DFT results

Task: estimate the r2SCAN+rVV10 result for orthorhombic MgGa2SiAs4 [P222_1, #17].
Answer: atomic volume 22.9 Å^3/atom

Q: What does DFT-r2SCAN give for the (11-20) surface of KAu5 [P6/mmm]?
A: The workfunction is 4.10 eV.

Q: What does DFT-r2SCAN give for TaO2 [Pca21]?
A: The atomic volume is 10.5 Å^3/atom.
When TaO2 (I41/a) is measured, the volume is 11.31 Å³/atom (diffraction).

Task: estimate the r2SCAN+U result for monoclinic CrTaO4 [P2/c, #13] (remark: without LO-TO splitting).
Answer: highest Γ-point phonon frequency 823 cm-1

Q: What does DFT-r2SCAN give for a (331)-oriented surface of cubic ScHfCu2 [Fm-3m, #225]?
A: The surface energy per unit area is 1.73 J/m2.

Task: estimate the DFT-r2SCAN result for monoclinic GdNbO3 [P2_1, #4].
Answer: magnetization M 0.00 Bohr magnetons per atom

Q: What does DFT-HSE06 give for cubic Cu12Ti4SiO16 [I23, #197]?
A: The E_f is -1.62 eV/atom.

Q: What does r2SCAN+rVV10 give for a (111)-oriented surface of orthorhombic MgAl2Te4 [Pmm2, #25]?
A: The surface energy per unit area is 0.40 J/m2.

Task: estimate the DFT-r2SCAN result for triclinic Ca2Sc4O7 [P-1, #2].
Answer: atomic volume 12.4 Å^3/atom

Q: What does Meep, on r2SCAN give for trigonal MgTi2N3 [P-3m1, #164]?
A: The wire-grid polarizer extinction ratio at 248 nm is 51.6 dB and the WGP transmittance at 248 nm is 41 %.

Q: What does DFT-r2SCAN give for Co2AlSi2 [P-3m1]?
A: The K0 is 197 GPa.

Task: estimate the Boltzmann equation in PET-MAD, on a structure that the potential relaxed and DFT didn't result for rhombohedral HfNb3O6 [R-3, #148] (temperature: 300, grain: 50).
Answer: mean lattice thermal conductivity κL at 300 K (BTE, machine learning potential) 8.06 W/(m·K), BTE-calculated κ_latt in the direction of easiest heat flow at 300 K (ML interatomic potential) 9.58 W/(m·K), min. principal κL (300 K, BTE, MLIP) 7.30 W/(m·K), ratio of maximum to minimum directional lattice thermal conductivity at 300 K from the Boltzmann transport equation with a machine learning interatomic potential 1.31, isotropic average of κl at 300 K in the absence of isotopic disorder (MLFF-based Boltzmann transport calculation) 8.07 W/(m·K) and mean frequency-normalised phonon linewidth at 300 K from MLIP-based Boltzmann transport 1.33 %